Simulation summary

hafnium silicate (#46) | r²SCAN | ΔHf -3.24 eV atom⁻¹; vs measured: HfSiO4 (I41/amd): formation enthalpy -2050 kJ/mol (powder, 298 K, drop solution calorimetry)